{"formula": "WSb7Te16F48", "sg": "P1", "xc": "r2SCAN+rVV10", "ΔE_f [eV per atom]": -2.03}
{"formula": "trigonal Pt2Al3", "sg": "P-3m1", "xc": "DFT (r2SCAN)", "ΔE_f [eV per atom]": -1.08, "measured": "formation enthalpy -475 kJ/mol (quoted from the de Boer and Pretorius compilations)"}
{"formula": "rhombohedral Y2CTe", "sg": "R-3m", "xc": "DFT (r2SCAN)", "ΔE_f [eV per atom]": -1.09}
{"formula": "rhombohedral LiY18Cu5Si6S42", "sg": "R3", "xc": "r2SCANh", "ΔE_f [eV per atom]": -1.83}
{"formula": "monoclinic U2O5", "sg": "C2/c", "xc": "DFT (r2SCAN)", "ΔE_f [eV per atom]": -3.52}
{"formula": "Li2CdSiSe4", "sg": "I-4", "xc": "r2SCAN+rVV10", "ΔE_f [eV per atom]": -0.95}
{"formula": "orthorhombic CsHgScTe3", "sg": "Cmcm", "xc": "r2SCAN+rVV10", "ΔE_f [eV per atom]": -1.05}
{"formula": "triclinic W3TeO12", "sg": "P1", "xc": "r2SCAN+rVV10", "ΔE_f [eV per atom]": -2.00}